DFT results

- CaZn2P2 (P-3m1, trigonal): LAK lattice constant a 4.059 Å, lattice constant c 6.854 Å; vs measured: a = 4.038, c = 6.836 Å (CaAl2Si2 type, X-ray diffraction)
- ZnCr2Se4 (Fd-3m, cubic): r2SCAN-L volume 21.0 Å³/atom
- Ca4GdO(BO3)3 (Cm): r²SCAN lattice constant a 8.076 Å, lattice constant b 15.999 Å, lattice constant c 3.553 Å, cell angle β 101.31 degrees; vs measured: a = 8.105, b = 16.032, c = 3.56 Å (295 K, powder XRD, on the paper's own axes)
- zircon-type LuVO4 (I4_1/amd, tetragonal): MS2 energy of formation -3.04 eV/atom
- antifluorite Li2Te: optB86b-vdW energy of formation -1.06 eV/atom; vs measured: formation enthalpy -85 kcal/mol, or -1.23 eV/atom (298 K)
- FeSb2O4 (P4_2/mbc, tetragonal): RPBE highest phonon at Γ with LO-TO splitting 666 cm⁻¹
- hexagonal MnPtGa (P6_3/mmc, hexagonal): GGA-PBEsol lattice constant a 4.289 Å, lattice constant c 5.390 Å; vs measured: a = 4.331, c = 5.574 Å (300 K, neutron powder diffraction)
- SiI4 (Pa-3, cubic): r2SCAN, corrected for spin-orbit coupling energy of formation -0.42 eV/atom; vs measured: formation enthalpy -189.5 kJ/mol (298 K)